First-principles data

## ZnTiO3 [R-3c]
SevenNet-0 (machine-learned potential) results
Hill-averaged shear modulus GH: 83.98 GPa
Young's modulus (Voigt–Reuss–Hill average): 221.1 GPa
C11: 365.8 GPa
C12: 186.0 GPa
C13: 130.0 GPa
C33: 244.8 GPa

## wurtzite indium phosphide
DFT (PBEsol) results
Hill-averaged shear modulus GH: 31.81 GPa
Young's modulus (Voigt–Reuss–Hill average): 82.37 GPa
C11: 112.9 GPa
C12: 49.25 GPa
C13: 36.90 GPa
experimental value: InP (F-43m): shear modulus 34.3 GPa (isotropic average of measured elastic constants); InP (zincblende, F-43m): Young's modulus 92 GPa (single crystal, 300 K, any direction within (111) plane, derived from measured elastic constants, ultrasound velocity)

## trigonal SnSi₅ [P3m1]
GFN1-xTB (tight binding) results
Hill-averaged shear modulus GH: 35.68 GPa
Young's modulus (Voigt–Reuss–Hill average): 92.55 GPa
C11: 125.6 GPa
C12: 51.10 GPa
C13: 44.74 GPa
C33: 152.2 GPa

## orthorhombic Ni₃Zn₃GaAs [Amm2]
PET-OMat-S (machine-learned potential) results
Hill-averaged shear modulus GH: 29.70 GPa
Young's modulus (Voigt–Reuss–Hill average): 81.99 GPa
Poisson's ratio from the Hill-averaged bulk and shear moduli: 0.381
longitudinal wave speed cL in a polycrystal: 4.360 km/s
vt (polycrystal): 1.914 km/s
elastic Debye temperature θD: 272.0 K